DFT results

Task: estimate the AM05 result for Na4SiGeO6 (space group Cm).
Answer: calculated bandgap 3.31 eV

Q: What does GGA-PBEsol give for strontium bromide (space group Pnma, no. 62)?
A: The calculated bandgap is 4.07 eV.

Task: estimate the GGA-PBEsol result for the (110) surface plane of ordered Mg0.5Cd0.5Ag (space group Fm-3m, no. 225) (d_slab = 9.3 Å).
Answer: calculated bandgap 0.00 eV

Task: estimate the GGA-PBE result for the (100) surface plane of ferrous chloride (space group P4_2/mnm, no. 136) (d_slab = 8.9 Å) (remark: not the ground state).
Answer: calculated bandgap 0.00 eV

Q: What does HSE03 give for ordered PbZr0.5Ti0.5O3 (space group P4mm, no. 99)?
A: The calculated bandgap is 3.50 eV.

Q: What does PBE0@PBE give for ordered Si0.5Ge0.5O2 (space group P-4m2, no. 115)?
A: The calculated bandgap is 5.53 eV.

Task: estimate the HSE06@PBE result for the (100) surface plane of ordered Hf0.5Zr0.5O2 (space group Cmmm, no. 65) (d_slab = 13.8 Å).
Answer: calculated bandgap 5.63 eV

Q: What does PBE0@PBE give for a two-dimensional structure of WSSe (space group P-3m1, no. 164) (2 monolayers)?
A: The calculated bandgap is 2.50 eV.
In the lab, WSSe (P3m1) shows an optical gap of 1.84 eV (film, 1 layer, photoluminescence band centre).

Q: What does DFT-LDA give for a (110)-oriented film of tin dioxide (thickness ≈ 7 Å, Zr substituted for the outermost Sn)?
A: The calculated bandgap is 1.81 eV.

Task: estimate the HSE06@PBE result for the (100) surface plane of Pb2Si3C5 (space group C2, no. 5) (d_slab = 3.7 Å).
Answer: calculated bandgap 0.96 eV

Task: estimate the HSE06@PBE result for InB5N6 (space group Cm, no. 8).
Answer: calculated bandgap 1.97 eV

Q: What does PBE0@PBE give for ilmenite lithium niobate?
A: The calculated bandgap is 6.64 eV.
When LiNbO3 (trigonal, R3c) is measured, the band gap is 4.2 eV (single crystal).

Q: What does GGA-PBE give for Ge2ScSb3Se4Te4 (space group C222)?
A: The calculated bandgap is 0.00 eV.

Task: estimate the GGA-PBEsol result for the (11-20) surface plane of ordered Ta0.25Nb0.75N (space group P-6m2, no. 187) (d_slab = 7.4 Å).
Answer: calculated bandgap 0.00 eV

Q: What does r2SCANh give for HfSnW2O10 (space group Pm, no. 6)?
A: The calculated bandgap is 2.70 eV.

Task: estimate the GGA-PBE result for the (11-20) surface of In2Ga2AlP5 (space group R3m) (6.0 Å film).
Answer: calculated bandgap 0.65 eV

Task: estimate the HSE06@PBE result for theta-alumina.
Answer: calculated bandgap 6.29 eV
As measured, it has a band gap of 7.4 eV (θ).

Q: What does rev-vdW-DF2 give for a two-dimensional structure of ordered W0.5Mo0.5O3 (space group Pmn2_1, no. 31) (1 layer thick)?
A: The calculated bandgap is 1.16 eV.

Q: What does GGA-PBE give for the (100) surface of InGaAl2N4 (space group I-4) (6.9 Å film)?
A: The calculated bandgap is 0.20 eV.

Q: What does r2SCAN meta-GGA give for the (100) surface of HfO2 (space group P42/nmc) (3.6 Å film)?
A: The calculated bandgap is 4.48 eV.
Experiment gives bulk HfO2 (amorphous) a band gap of 5.7 eV (electron energy loss spectroscopy).

Task: estimate the HSE06@PBE result for SnPbGe2S4 (space group Pm, no. 6).
Answer: calculated bandgap 1.61 eV

Q: What does PBE0@PBE give for the (110) surface plane of thortveitite-type indium germanate (space group C2/m, no. 12) (d_slab = 5.2 Å)?
A: The calculated bandgap is 4.11 eV.
When bulk In2Ge2O7 (C2/m) is measured, the band gap is 4.43 eV.

Q: What does r2SCAN meta-GGA give for RbBiO3 (space group Pm-3m, no. 221)?
A: The calculated bandgap is 0.00 eV.

Task: estimate the GGA-PBEsol result for the (11-20) surface plane of B3N2P (space group P3m1, no. 156) (d_slab = 6.9 Å).
Answer: calculated bandgap 0.18 eV

Q: What does GGA-PBEsol give for ordered Ga0.4Al0.6Sb (space group Imm2, no. 44)?
A: The calculated bandgap is 0.78 eV.

Q: What does PBE0@PBE give for the (110) surface plane of cubic boron nitride (d_slab = 3.8 Å)?
A: The calculated bandgap is 2.64 eV.
Experiment gives bulk BN (cubic, F-43m) a band gap of 6.0 eV.

Q: What does GGA-PBE give for LaAlNb2O8 (space group Cm, no. 8)?
A: The calculated bandgap is 3.12 eV.

Q: What does GGA-PBE give for the (001) surface of PdSi (space group P4/nmm) (10.1 Å film)?
A: The calculated bandgap is 0.00 eV.
Experimentally, bulk PdSi (B31, Pnma) has a band gap of 0 eV (a metal, no gap).

Task: estimate the HSE06@PBE result for the (010) surface plane of alumotantite (aluminum tantalate) (d_slab = 16.9 Å).
Answer: calculated bandgap 5.23 eV

Q: What does DFT-LDA give for the (100) surface plane of CoGa3 (space group P4_2/mnm, no. 136) (d_slab = 6.3 Å)?
A: The calculated bandgap is 0.00 eV.
Measurements on bulk CoGa3 (tetragonal, P42/mnm) find a band gap of 0 eV (a metal, no gap).

Task: estimate the HSE06@PBE result for the (100) surface plane of ordered GaP0.5As0.5 (space group Pmn2_1, no. 31) (d_slab = 5.9 Å).
Answer: calculated bandgap 1.62 eV
In the lab, bulk GaP0.5As0.5 (alloy, F-43m) shows a band gap of 2.0 eV (300 K).

Task: estimate the GGA-PBEsol result for H4NBr phase IV.
Answer: calculated bandgap 4.22 eV